Simulation summary

- MoRu3Al2 (P4/mmm): hybrid DFT (HSE06) K_0 246 GPa
- ScHfN (#187): DFT (PBEsol) K_0 136 GPa
- YScAlN3 (#156), +1.6% uniaxial deformation along [1-100]: N12 volume per atom 11.1 Å³ per atom
- CaIn2O4 (#227): DFT-LDA (remark: doubtful) m_h* (harmonic average over directions) 1.685 m0
- ZnCd3STe3 (R3m): DFT (PBEsol) minimum optical phonon frequency ω_min at the Γ point (imaginary modes negative) 24.35 cm^-1
- CsClF6 (R-3): DFT-LDA volume per atom 14.9 Å³ per atom
- K2BaMo2O8 (#166), +1% uniaxial deformation along [1-100]: DFT (r2SCAN) minimum optical phonon frequency ω_min at the Γ point (imaginary modes negative) -29.73 cm^-1, average high-frequency dielectric constant 2.932, directionally averaged long-wavelength refractive index 1.712
- Sc2GeSb2Te7 (P-3m1), +2% biaxial strain in the (0001) plane, other dimensions held: rVV10 minimum optical phonon frequency ω_min at the Γ point (imaginary modes negative) -28.59 cm^-1
- Rb2Ag2ThO4 (#12): r2SCAN+D3(BJ) static dielectric constant κ 9.9
- BaCd4La (F-43m): PET-OMat-S (machine-learned potential) K_0 35 GPa
- MgCd3S3Se (#156), 4 GPa: HSE03 computed E_g 1.94 eV
- YSi2 (P6/mmm), +0.8% uniaxial strain along [0001]: DFT (PBEsol) volume per atom 18.7 Å³ per atom; vs experimental value: unstrained YSi2 (P6/mmm): volume = 17.71 Å³/atom (diffraction)